First-principles data

Measurements on SiC (cubic, F-43m) at ambient pressure find a smallest direct gap of 6.0 eV (300 K). PBEsol gives 6H-silicon carbide (at 2.5 GPa) a calculated lowest direct bandgap of 3.016 eV.

HSE06 gives CdZn2In2O6 (R3m, #160) (at 10 GPa) a calculated lowest direct bandgap of 2.171 eV.

MS-PBEl predicts that GaSiO3 (P-31m, #162) has a calculated lowest direct bandgap of 3.889 eV.

HSE06 predicts that HgZn2Te3 (P3m1, #156) (+2.4% shear strain between [1-100] and [11-20]) has a calculated lowest direct bandgap of 1.008 eV, an E(ε) − E(0) of 1.249 meV/atom and a shear component of the stress tensor of 0.536 GPa.

r2SCAN+D3(BJ) gives MgAg2SiS4 (I-42m, #121) (at 1 GPa) a calculated lowest direct bandgap of 2.169 eV.

r²SCAN predicts that BNbO4 (F-43m, #216) (+2% biaxial strain in the (001) plane) has a calculated lowest direct bandgap of 4.899 eV.

Experiment gives unstrained MoTe2 (P63/mmc) a smallest direct gap of 1.06 eV (spectroscopic ellipsometry). HSE06 predicts that 2H-MoTe2 (P63/mmc) (-3% biaxial strain in the (0001) plane, other dimensions held) has a calculated lowest direct bandgap of 1.546 eV.

HSE06+D3(BJ) gives MgSnO3 (P21/m) (-3% biaxial strain in the (001) plane) a calculated lowest direct bandgap of 3.314 eV, an E(ε) − E(0) of 11.99 meV/atom and a mean biaxial stress (tension positive) of -4.955 GPa.

r²SCAN gives RbK2NaBr4 (P2/m, #10) (on the lattice of RbK2NaI4) a calculated lowest direct bandgap of 4.354 eV.

CAM-B3LYP gives Rb2K2SeS (Pmn21, #31) (-1% biaxial strain in the (010) plane) a calculated lowest direct bandgap of 5.722 eV.

Experiment gives unstrained GeBi2Te4 (R-3m) a band gap of 0.18 eV. rVV10 gives GeBi2Te4 (R-3m) (-3.6% uniaxial strain along [1-100], other dimensions held) a calculated lowest direct bandgap of 0.406 eV.

HISS predicts that ZrTi2S5Se (P3m1, #156) has a calculated lowest direct bandgap of 0.894 eV.

DD-r2SCANH gives Li6SbO5I (F-43m) a calculated lowest direct bandgap of 5.344 eV.

HSE12s predicts that Sn5SeTe4 (R-3m) (remark: doubtful: the gap is so narrow that the bands may be crossed or inverted) has a calculated lowest direct bandgap of 0.063 eV.

PBEsol+D3(BJ) predicts that Mg2STe (P3m1, #156) (-3% uniaxial strain along [0001]) has a calculated lowest direct bandgap of 1.498 eV.

HSE06 gives CaAl2Si2-type BaMg2As2 a calculated lowest direct bandgap of 2.174 eV.